Simulation summary

r2SCAN gives Ti6CrFe5N2 [Imma] a theoretical density of 6.23 g cm⁻³, a decomposition energy (negative if stable) of 50 meV per atom, an atomization energy per atom of 5.28 eV per atom and a total DOS at the Fermi energy of 0.37 per eV per atom.
r2SCAN gives orthorhombic Nb2Mn4Si5 [Ibam] a heat of formation of -0.51 eV per atom.
HSE06 gives monoclinic SnS3 [P21/m] a computed VBM–CBM gap of 1.30 eV.
r2SCAN+U+rVV10 predicts that the (11-23) rhombohedral Cs4MnCl6 surface [R-3c] has a surface energy σ of 0.30 J/m^2.
r2SCAN+rVV10 predicts that tetragonal V2O5 [I-42d] has a magnetic moment of 0.00 μ_B/atom.
r2SCAN+rVV10 predicts that triclinic Ru2Ag3As5 [P-1] has a theoretical density of 8.56 g cm⁻³, a decomposition energy (negative if stable) of 66 meV per atom, an atomization energy per atom of 4.03 eV per atom and a total DOS at the Fermi energy of 0.19 per eV per atom.
G0W0@HSE06 predicts that monoclinic Rb4WS5 [P21/m] (start: HSE06) has a lowest direct HSE06+G0W0 bandgap of 2.57 eV and a G0W0 offset of the lowest direct gap above the band gap (HSE06 starting point) of 0.08 eV.
r2SCAN+rVV10 predicts that triclinic MoPNSe3 [P-1] has a computed VBM–CBM gap of 1.09 eV.
r2SCAN predicts that cubic NbGa3C6 [Pm-3m] has a heat of formation of 0.94 eV per atom.
r2SCAN+rVV10 gives Pd4Ge3Te5 [R3] a mean atomic volume of 21.7 Å3/atom.
r2SCAN predicts that tetragonal Rh2Pd2CdZn3 [P4/mmm] has a heat of formation of -0.49 eV per atom.
r2SCAN+U+rVV10 gives W2MoO7 [Cmmm] a heat of formation of -1.93 eV per atom.
r2SCAN gives orthorhombic LaScGe2 [Pnma] (non-spin-polarized) a theoretical density of 5.85 g cm⁻³, an atomization energy per atom of 4.80 eV per atom and a total DOS at the Fermi energy of 0.574 per eV per atom.
the RPA on the bulk modulus (on r2SCAN's orbitals) gives RbRaAs [F-43m] a bulk modulus in the random-phase approximation of 22 GPa.
r2SCAN predicts that hexagonal ZrN [P63/mmc] has a theoretical density of 7.12 g cm⁻³, an atomization energy per atom of 7.05 eV per atom and a total DOS at the Fermi energy of 0.198 per eV per atom. When ZrN (Fm-3m) is measured, the cohesive energy is 335 kcal/mol. When ZrN (fcc, Fm-3m) is measured, the density is 7.35 g/cm³.
HSE06 predicts that GeReS3 [P21/c] has a computed VBM–CBM gap of 1.09 eV.
r2SCAN+U gives MnVF5 [C2/c] a largest atom-resolved magnetic moment of 4.16 μ_B, a μ0M of 0.00 T and a lowest energy among non-FM spin configurations, referenced to FM of -5.9 meV per magnetic atom.
r2SCAN+U gives ZnSnMo2O6 [R3] a shear modulus of 65 GPa and a modulus of elasticity of 173 GPa.
r2SCAN+DMFT at 600 K with a fixed double counting, paramagnetic predicts that tetragonal Fe4NiRh [P4/mmm] (double counting: fixed, bands: r2scan, kelvin: 600) has a DMFT-calculated electronic gap of the paramagnet of 0.0 eV, a DMFT long-time local moment along one axis in the paramagnetic state, maximum over sites of 2.29 μ_B and a max. local √⟨m_z²⟩ (DMFT) of 2.63 μ_B.
r2SCANh predicts that rhombohedral MgAl2S4 [R-3m] has a computed smallest direct gap of 3.34 eV, a theoretical density of 2.33 g cm⁻³ and a decomposition energy (negative if stable) of 29 meV per atom. Experimentally, MgAl2S4 (Pnma) has a band gap of 4.14 eV (single crystal, 300 K, optical energy gap).
r2SCAN gives triclinic SrV3In5 [P-1] a theoretical density of 6.25 g cm⁻³, a decomposition energy (negative if stable) of 83 meV per atom, an atomization energy per atom of 3.26 eV per atom and a total DOS at the Fermi energy of 0.61 per eV per atom.
r2SCAN gives hexagonal YSiB [P-6m2] a theoretical density of 4.69 g cm⁻³, an atomization energy per atom of 5.71 eV per atom and a total DOS at the Fermi energy of 0.16 per eV per atom.
r2SCAN+rVV10 predicts that rock-salt LaSb has a heat of formation of -1.52 eV per atom. As measured, it has a formation enthalpy of -261.1 kJ/mol (300 K, direct-reaction isoperibol calorimetry).
r2SCAN+U predicts that triclinic NiGeWO6 [P1] (remark: the magnetic order is undecided) has a magnetic moment of 0.22 μ_B/atom.
r2SCAN predicts that MnV11N6H2 [Pm] has a mean atomic volume of 9.4 Å3/atom.
r2SCAN gives cubic Ag3B7O13Br [F-43c] a largest atom-resolved magnetic moment of 0.49 μ_B, a μ0M of 0.00 T and a lowest energy among non-FM spin configurations, referenced to FM of -22 meV per magnetic atom.
r2SCAN predicts that tetragonal Sr2HfRuO6 [I4/m] has a largest atom-resolved magnetic moment of 1.13 μ_B, a μ0M of 0.18 T, a magnitude of the spin polarisation of the Fermi-level density of states of 100 % and a lowest energy among non-FM spin configurations, referenced to FM of 21 meV per magnetic atom.
r2SCAN predicts that orthorhombic Co2GaB [Cmcm] has a heat of formation of -0.08 eV per atom.
r2SCAN+rVV10 predicts that the (210) cubic In4Sb3As surface [P-43m] has a surface energy σ of 0.70 J/m^2.
r2SCAN gives orthorhombic Mo2Mn4Zn3Ga2Al2B2 [Cmmm] an incompressibility of 116 GPa.
r2SCAN gives monoclinic Ir2SiO6 [P21] a largest atom-resolved magnetic moment of 0.31 μ_B, a μ0M of 0.00 T, a magnitude of the spin polarisation of the Fermi-level density of states of 0.00 % and a lowest energy among non-FM spin configurations, referenced to FM of -16 meV per magnetic atom.
r2SCAN+U predicts that rhombohedral In3AlO6 [R-3] (non-spin-polarized) has a mean atomic volume of 11.8 Å3/atom.